{"formula": "ZrTiTe₄", "sg": "P2/m", "xc": "PBE+D3(BJ)", "volume [Å³ per atom]": 26.6}
{"formula": "FeTi₂S₄", "sg": "C2/m", "xc": "MACE-MPA-0 (machine-learned potential)", "volume [Å³ per atom]": 15.8}
{"formula": "cobalt monoaluminide (CoAl)", "sg": "R3̄m", "xc": "GGA-PBE", "volume [Å³ per atom]": 11.6}
{"formula": "pyrite-type CdS₂", "xc": "GGA-PBEsol", "volume [Å³ per atom]": 20.7}
{"formula": "TiTaC₂", "sg": "R3̄m", "xc": "PET-OMAD-S (machine-learned potential)", "volume [Å³ per atom]": 10.4}
{"formula": "Sr2ZrTiO6", "sg": "I4/m", "xc": "GGA-PBE", "volume [Å³ per atom]": 13.2}
{"formula": "GeSSe", "sg": "P2/m", "xc": "PBE+D3(BJ)", "volume [Å³ per atom]": 20.9}
{"formula": "Hf₂Si₂SeS", "sg": "P4mm", "xc": "PET-OMAD-S (machine-learned potential)", "volume [Å³ per atom]": 16.9}
{"formula": "clinopyroxene magnesium metagermanate", "experiment": "volume 10.88 Å³/atom (293 K, diffraction)", "xc": "GGA-PBE", "volume [Å³ per atom]": 11.3}
{"formula": "V3MoO6", "sg": "R3", "xc": "PET-OMat-S (machine-learned potential)", "volume [Å³ per atom]": 11.2}
{"formula": "beta-quicksilver", "experiment": "Hg (P21/c): volume 45.13 Å³/atom (diffraction)", "xc": "PET-OMAD-S (machine-learned potential)", "remark": "doubtful: it relaxed to a cell whose proportions differ from the given one's by over 8%", "volume [Å³ per atom]": 23.8}
{"formula": "calcium metastannate (CaSnO₃)", "sg": "R3̄", "experiment": "volume 13.29 Å³/atom (diffraction)", "xc": "GGA-PBEsol", "volume [Å³ per atom]": 13.8}